At the PBEsol level, intermetallic HfTi<sub>5</sub>Ni<sub>4</sub>Zn<sub>2</sub> (I4/mmm, #139) shows a computed VBM–CBM gap of 0.00 eV. According to HSE06, Sr6SSe3Te2 (C2/m) has a computed VBM–CBM gap of 2.67 eV. At the HSE06 level, a free-standing 2D crystal of Bi<sub>2</sub>SbGaTe<sub>6</sub> (Pm, #6) (1 layer) shows a computed VBM–CBM gap of 0.57 eV. At the HISS level, the (110) surface of intermetallic FeIr<sub>2</sub>Ni<sub>8</sub> (C2/m, #12) (10.3 Å film) shows a computed VBM–CBM gap of 0.00 eV. At the r2SCAN+rVV10 level, intermetallic V<sub>4</sub>Cr (R-3m, #166) shows a computed VBM–CBM gap of 0.00 eV. According to HSE06, the (010) surface of In<sub>2</sub>GaP<sub>2</sub>Sb (Imm2, #44) (18.8 Å film) has a computed VBM–CBM gap of 1.26 eV. According to HSE06, Ba2PdPtS12 (P-1) has a computed VBM–CBM gap of 2.08 eV. At the PBEsol level, the (110) surface of intermetallic Mg<sub>4</sub>ZrZn<sub>5</sub> (P4/mmm, #123) (9.1 Å film) shows a computed VBM–CBM gap of 0.00 eV. At the HSE06 level, intermetallic ScCu<sub>2</sub>Ga<sub>3</sub> (P6/mmm, #191) shows a computed VBM–CBM gap of 0.00 eV. According to HSE06, Pb<sub>5</sub>STe<sub>3</sub>Se (Imm2, #44) has a computed VBM–CBM gap of 0.79 eV. According to HSE06, In<sub>3</sub>Au<sub>6</sub>BiSb<sub>2</sub> (indium gold bismuth antimonide) (Cm, #8) has a computed VBM–CBM gap of 0.00 eV. According to PBEsol, the (10-10) surface of Y3PS2 (P-3m1) (13.5 Å film) has a computed VBM–CBM gap of 0.00 eV. According to PBEsol, Na<sub>4</sub>MgSiGeSe<sub>6</sub> (P1, #1) has a computed VBM–CBM gap of 2.31 eV. According to PBEsol, Ti6Mo2Al3Co (Cmmm) has a computed VBM–CBM gap of 0.00 eV. At the PBEsol+SOC level, inverse Heusler Mn<sub>2</sub>CoGa (F-43m, #216) (remark: doubtful) shows a computed VBM–CBM gap of 0.00 eV. Experimentally, it has a band gap of 0 eV (metallic, no gap). At the HSE06 level, W2Mo2NbCrC6 (Cm) shows a computed VBM–CBM gap of 0.00 eV. According to r2SCAN+SOC, the (100) surface of intermetallic Ag<sub>3</sub>Cu (P4/nmm, #129) (7.1 Å film) has a computed VBM–CBM gap of 0.00 eV. According to PBEsol+DMFT, the (010) surface of MnCoB<sub>2</sub> (manganese cobalt boride) (Pmc2<sub>1</sub>, #26) (7.9 Å film) has a computed VBM–CBM gap of 0.00 eV. At the HSE06 level, the (001) surface of TiPSe (Immm, #71) (12.0 Å film) shows a computed VBM–CBM gap of 0.00 eV. At the HSE06 level, the (11-20) surface of Hg<sub>3</sub>ZnSe<sub>2</sub>Te<sub>2</sub> (R3m, #160) (8.8 Å film) shows a computed VBM–CBM gap of 1.52 eV. According to PBEsol, the (110) surface of chalcopyrite silver indium selenide (4.3 Å film) has a computed VBM–CBM gap of 1.81 eV. In experiments on bulk AgInSe2 (I-42d), the band gap is 1.18 eV. At the r²SCAN level, the (100) surface of Hf2CuGe (P21/m) (9.9 Å film) shows a computed VBM–CBM gap of 0.00 eV. At the HSE06 level, the (100) surface of Mg<sub>2</sub>TaN<sub>3</sub> (magnesium tantalum nitride) (Cmc2<sub>1</sub>, #36) (15.2 Å film) shows a computed VBM–CBM gap of 3.83 eV. According to PBEsol+DMFT, Nb<sub>3</sub>VAs<sub>4</sub>Te<sub>4</sub> (C2, #5) has a computed VBM–CBM gap of 0.00 eV. According to HSE06, Ca<sub>5</sub>Bi<sub>2</sub>O<sub>2</sub> (calcium bismuth oxide) (P4/mmm, #123) has a computed VBM–CBM gap of 1.36 eV. According to PBEsol+DMFT, intermetallic Y<sub>5</sub>Pd<sub>4</sub>In (P4/mmm, #123) has a computed VBM–CBM gap of 0.00 eV. According to PBEsol, a BaSrZnP2(110) slab (Cmc21, #36) (8.2 Å thick) has a computed VBM–CBM gap of 1.21 eV. According to HSE06, In<sub>3</sub>Al<sub>2</sub>P<sub>3</sub>As<sub>2</sub> (Imm2, #44) has a computed VBM–CBM gap of 1.65 eV. According to r²SCAN, the (11-20) surface of CrNbCN (R3m, #160) (7.6 Å film) has a computed VBM–CBM gap of 0.00 eV. According to r2SCAN+rVV10, VMoNi14 (Imm2) has a computed VBM–CBM gap of 0.00 eV. According to r²SCAN, the (11-20) surface of Pd2CuIn (P3m1) (7.3 Å film) has a computed VBM–CBM gap of 0.00 eV. At the HSE06 level, C14 TiZn<sub>2</sub> shows a computed VBM–CBM gap of 0.00 eV.